Computed values

Compound, Symmetry, System, Method, Result, experimental value
CaB2O4, "I4/m, #87", -, mTASK, orientationally averaged effective hole mass (harmonic average) 1.940 m_e, -
SrPdCu4, "P-6m2, #187", -1.5% biaxial strain parallel to (0001), r2SCAN, energy difference ΔE with respect to the unstrained lattice 3.777 meV/atom; average in-plane stress (tensile positive) -2.455 GPa, -
Al7PAs4Sb2, "R3m, #160", -, HSE06, ΔH_f -0.50 eV per atom, -
C12H10Cl2HgN2O4, "P-1, #2", "-4.5% (001) biaxial strain, out-of-plane dimension fixed", LDA, m_e* 4.44 m_e, -
ScNi2InN, "P4/mmm, #123", -, BEEF-vdW, V/N 14.1 Å³/atom, -
coesite (SiO2), "C2/c, #15", +1% biaxial strain parallel to (100), GW (G0W0 from r2SCAN), computed smallest direct gap 9.073 eV; median optical transition energy 17.04 eV, "unstrained SiO2 (P42/mnm): optical gap 8.75 eV (single crystal, 290 K, optical absorption threshold)"
CoPtNi2Ge2, "P4mm, #99", at the lattice parameters of PdPtNi2Ge2, r2SCAN, mean density of states in a window of roughly ±0.2 eV centred on E_F 0.282 states/eV per atom; spin polarization around the Fermi energy -24.21 %; highest spin moment of any atom 1.464 Bohr magnetons, -
CuVF6, "R-3, #148", -, B3PW91, V/N 13.6 Å³/atom, -
C6H2Br2N2O, "P2_12_12_1, #19", under an applied pressure of 2 GPa, HSE06+D3, computed smallest direct gap 2.822 eV, -
Lu6PdIn2, "P-62m, #189", -, r2SCAN, mean density of states in a window of roughly ±0.2 eV centred on E_F 1.074 states/eV per atom, -
RuCu2Al3, "P-3m1, #164", -, HISS, computed bandgap 0.00 eV, -
inverse spinel Mg2TiO4, Imma, -1.5% biaxial strain in the (001) plane, B3LYP, computed bandgap 4.47 eV, -